Measurements on BAs (F-43m) find a band gap of 1.82 eV (cubic (zinc blende), single crystal, 300 K, UV-visible absorption). At the GW (G₀W₀@PBE) level, zinc-blende BAs shows a calculated bandgap of 1.83 eV. According to DFT (PBE), FeNi [No. 166] ((0001) biaxial strain, ε = -1.6%) has a calculated bandgap of 0.00 eV. Experimentally, SiO2 (α-quartz, P3121) has a band gap of 8.9 eV. According to HSE06@PBE, SiO2 [No. 141] has a calculated bandgap of 8.19 eV. At the DFT (PBEsol) level, In2Sc3N5 [No. 166] (-2.4% [0001] uniaxial strain) shows an electron effective mass of 0.62 m₀. At the DFT (PBE) level, VTaO5 [No. 11] shows a hole conductivity effective mass (directional harmonic mean) of 2.363 m₀. At the PBE+D3(BJ) level, SnGeSi2O8 [No. 5] (-1.6% [100] uniaxial strain) shows a hole conductivity effective mass (directional harmonic mean) of 2.808 m₀. When Rh2CoO4 (Fd-3m) is measured, the ordered moment is 3.11 μB (cubic spinel, for Co, 4 K, neutron powder diffraction). According to DFT (r2SCAN), spinel Rh2CoO4 has a largest atomic spin magnetic moment of 2.574 Bohr magnetons. At the PET-MAD-S 1.6 (machine-learned potential) level, Y2PCl3 [No. 123] shows a volume per atom of 27.1 Å^3/atom.